Calculated properties

trigonal ordered In₀.₂₅Ga₀.₇₅Te [#156] was studied in PET-OMat-S+D3(BJ) (machine-learned potential), where its lowest optical phonon at the zone centre (negative if imaginary) equals 19.93 cm⁻¹.

Within SCAN, monoclinic ordered Sn₀.₅Ge₁.₅SiN₄ [#6] (+0.5% equibiaxial strain in (001)) is found to have a computed smallest direct gap of 2.874 eV.

triclinic In₂YAlN₄ [#1] was studied in PET-OMat-S+D3(BJ) (machine-learned potential), where its shear modulus (Hill average) equals 51.03 GPa, its Young's modulus (Hill average) equals 136.0 GPa, its highest zone-centre vibration of the computed cell equals 657.0 cm⁻¹, its energy relative to the I-4 order equals -4.734 meV/atom, its Poisson's ratio (Hill average) equals 0.332 and its longitudinal speed of sound in a polycrystal equals 5.992 km/s.

Within PET-OMat-S (machine-learned potential), hexagonal BaFeO₃ [#194] is found to have a volume of 14.0 Å³ per atom. In the lab, BaFeO3 (R3m) shows a volume of 13.08 Å³/atom (293 K, diffraction).

Within GGA-PBE, orthorhombic FeCoB [#46] (-3% equibiaxial strain in (001)) is found to have a density of states within about 0.2 eV of the Fermi level of 0.708 states/eV per atom, a spin polarisation near the Fermi level of -18.85 %, a largest spin moment on one atom of 2.017 μB and a mean in-plane stress, positive in tension of -13.94 GPa.

Within SevenNet-0+D3(BJ) (machine-learned potential), orthorhombic ordered W₀.₂₅Mo₀.₇₅S₂ [#25] (remark: without LO-TO splitting) is found to have a highest zone-center phonon of 419 cm⁻¹.

cubic ordered KTa₀.₅Nb₀.₅O₃ [#225] was studied in GGA-PBE (remark: doubtful: it includes the strain energy of another functional's geometry), where its energy relative to the P4mm structure equals 3.08 meV/atom.

hexagonal ordered In₀.₅Ga₀.₅S [#186] (constrained to the InGaSe₂ lattice) was studied in PET-OMAD-S+D3(BJ) (machine-learned potential) (remark: without LO-TO splitting), where its highest zone-center phonon equals 301 cm⁻¹.